With DFT-PBEsol, we obtain for szomolnokite (H2FeSO5) (C2/c, No. 15) (shear strain of +1.5% between the [100] and [010] directions) (remark: not the ground state) a magnetization M of 0.44 μB/atom.

With rVV10, we obtain for rock-salt CsF an average electron effective mass of 0.40 mₑ.

Calculations on Ti3W3Al2C4 (P3m1, No. 156) with PET-OMAD-S (machine-learned potential) yield a shear modulus (VRH average) of 126.7 GPa, an isotropic Young's modulus in the Voigt–Reuss–Hill (VRH) scheme of 314.6 GPa, a C11 of 360.9 GPa, a C12 of 116.6 GPa, a C13 of 133.3 GPa and a C33 of 334.4 GPa.

Calculations on TiSiC2 (P63mc, No. 186) (biaxially strained by -1.5% in the (0001) plane) with PET-MAD-S 1.6 (machine-learned potential) yield an energy relative to the unstrained structure of 7.021 meV per atom and a mean in-plane stress (negative in compression) of -6.539 GPa.

Calculations on ScGaN2 (P4/mmm, No. 123) (external pressure of 6 GPa) with DFT-PBE (remark: without LO-TO splitting) yield a highest Γ-point phonon frequency of 558 cm^-1.

Calculations on ilmenite MgTiO3 with DFT-PBEsol yield a shear modulus (VRH average) of 88.87 GPa, an isotropic Young's modulus in the Voigt–Reuss–Hill (VRH) scheme of 227.5 GPa, a C11 of 329.0 GPa, a C12 of 143.1 GPa and a C13 of 90.55 GPa.

With PET-OMat-S (machine-learned potential), we obtain for LuPtGa2 (P4/mmm, No. 123) a formation enthalpy of -0.70 eV atom⁻¹.

Calculations on SrPbTi2O6 (Imm2, No. 44) (+3% [001] uniaxial strain) with LDA+U yield a harmonic mean of the directional hole effective masses of 1.130 mₑ.

With DFT-r2SCAN, we obtain for SnO2 (Fddd, No. 70) (remark: doubtful) a harmonic mean of the directional hole effective masses of 4.166 mₑ.

Calculations on CuPt-ordered InGaSb2 (R3m) (+2% uniaxial strain along [11-20]) with DFT-PBEsol yield a lowest optical phonon frequency at Γ (imaginary shown as negative) of 33.76 cm^-1.

Calculations on InGa2Al3N6 (Cm) with MACE-MPA-0 (machine-learned potential) yield a volume of 11.7 Å^3/atom.

With mBJ, we obtain for beta-Si3N4 (under biaxial strain of +2.25% in the (0001) plane, other dimensions fixed) a theoretical smallest direct gap of 5.479 eV. Experimentally, unstrained Si3N4 (Fd-3m) has a band gap of 4.85 eV (powder, soft X-ray emission and absorption).

Calculations on SbBN2 (Pmmn, No. 59) (external pressure of 4.5 GPa) with rev-vdW-DF2 yield a volume of 11.1 Å^3/atom.

Calculations on WMoGe2Si2 (Cm, No. 8) (under biaxial strain of +2% in the (001) plane, other dimensions fixed) with DFT-PBEsol yield a D(E) averaged from about 0.4 eV below to about 0.4 eV above E_F of 0.213 states/eV per atom, an energy relative to the unstrained structure of 17.73 meV per atom and a mean in-plane stress (negative in compression) of 9.629 GPa.

Calculations on a sheet of WS2 (+3% biaxial strain in its plane) with GFN1-xTB (tight binding) yield a theoretical smallest direct gap of 1.695 eV.

Calculations on an ultrathin sheet of Ge2SSe3 with DFT-PBE yield a D(E) averaged from about 0.2 eV below to about 0.2 eV above E_F of 0.206 states/eV per atom.